evGW0@r²SCAN gives Cs1 Li1 Mg1 O2 (space group C2/m) a calculated smallest direct gap of 5.842 eV.
B1WC gives Ge1 Si1 (space group R-3m) ((0001)-plane biaxial strain: +0.75%) a calculated smallest direct gap of 1.180 eV.
optB86b-vdW gives Pb2 S1 Se2 Sn2 Te1 (space group Cm) ((001)-plane biaxial strain: +2%) a calculated smallest direct gap of 0.355 eV.
HSE12s predicts that MgP2O6 (magnesium metaphosphate) (space group P-31m) has a calculated smallest direct gap of 9.090 eV.
r²SCAN+D3(BJ) gives chalcopyrite copper aluminum sulfide (space group I-42d) a calculated smallest direct gap of 2.296 eV. In the lab, CuAlS2 (I-42d) shows a band gap of 3.5 eV (chalcopyrite, direct).
r²SCAN+rVV10 predicts that CuPbAsO4 (space group P-1) has a calculated smallest direct gap of 2.377 eV.
HSE06 predicts that AgAlSe2 (silver aluminium selenide) (space group P-4m2) ((001) in-plane biaxial strain of +1.5%, no out-of-plane cell relaxation) has a calculated smallest direct gap of 1.730 eV. In experiments on unstrained AgAlSe2 (chalcopyrite, I-42d), the band gap is 2.55 eV.
HSE06 gives cubic sodium antimonide (uniaxial strain ∥ [001]: +1%) a calculated smallest direct gap of 1.081 eV, an energy relative to the unstrained cell of -0.059 meV/atom and a uniaxial stress, positive in tension of 0.097 GPa. When unstrained Na3Sb (α, P63/mmc) is measured, the band gap is 1.1 eV.
LDA gives Al1 As4 Ga4 P1 (space group R3m) ((0001)-plane biaxial strain: -2.25%) a calculated smallest direct gap of 0.688 eV.
PBE0 gives ZnO (zinc(II) oxide) (space group P3m1) a calculated smallest direct gap of 3.094 eV. When ZnO (wurtzite, P63mc) is measured, the band gap is 3.37 eV.
GW (G₀W₀@PBE) gives Al1 In1 N2 (space group R3m) ((10-10)-plane biaxial strain: +3%) a calculated smallest direct gap of 1.253 eV. Measurements on Al0.5In0.5N (alloy, wurtzite, P63mc) find an optical gap of 2.56 eV (film, sputtered on sapphire, degenerate n-type 10^20-10^21 cm-3, Burstein-Moss shifted).
LDA gives MgSeO4 (space group I-4) (+1.5% biaxial strain in the (001) plane, other dimensions held) a calculated smallest direct gap of 4.125 eV.
HSE06 gives Ge1 Li1 Os1 Ta1 (space group F-43m) (lattice fixed to that of LiTaOsSi) a calculated smallest direct gap of 2.324 eV.
HSE06 predicts that Al3 As5 In2 (space group I-4m2) (lattice fixed to that of Ga2Al3As5) has a calculated smallest direct gap of 1.792 eV.
DD-r²SCANH+SOC predicts that BaSnF6 (barium hexafluorostannate) (space group Fm-3m) ((001)-plane biaxial strain: +1.6%) has a calculated smallest direct gap of 12.79 eV.
PBEsol+D3(BJ) gives Ag1 As1 O3 (space group C2/m) a calculated smallest direct gap of 0.382 eV.
HSE06+D3(BJ) predicts that Hf2 S1 Se5 Zr1 (space group P3m1) has a calculated smallest direct gap of 1.783 eV, a hole mass (harmonic mean over directions) of 0.299 m_e, a shear modulus (Hill average) of 32.39 GPa, a Young's modulus (Hill average) of 77.90 GPa, an elastic constant C11 of 135.8 GPa and an elastic constant C12 of 25.40 GPa.
HSE06 predicts that Cs1 H6 In1 Li1 Rb1 (space group P3m1) ((0001)-plane biaxial strain: +1.6%) has a calculated smallest direct gap of 2.657 eV.
PBEsol gives GaAlN2 (space group R3m) (+3.6% biaxial strain in the (0001) plane) a calculated smallest direct gap of 2.072 eV.
HSE06 predicts that γ-TeO2 (space group P212121) (+1.5% shear strain between [010] and [001]) has a calculated smallest direct gap of 4.469 eV. Experimentally, unstrained TeO2 (alpha-TeO2 (paratellurite), P41212) has a smallest direct gap of 3.79 eV (powder, diffuse reflectance spectroscopy).
HSE06 gives Cd1 O16 W4 Zn3 (space group P2) a calculated smallest direct gap of 4.471 eV.
vdW-DF-C09 gives chalcopyrite silver aluminium sulfide (space group I-42d) (uniaxial strain ∥ [001]: -1%) a calculated smallest direct gap of 2.078 eV. Experimentally, unstrained AgAlS2 (chalcopyrite, I-42d) has a band gap of 3.13 eV.
HSE06 gives Ca1 O4 Zn3 (space group P-43m) a calculated smallest direct gap of 3.124 eV.
r2SCAN predicts that O1 Sb2 Yb4 (space group I4/mmm) (lattice fixed to that of Eu4Sb2O) (remark: 4f levels left out) has a calculated smallest direct gap of 1.455 eV.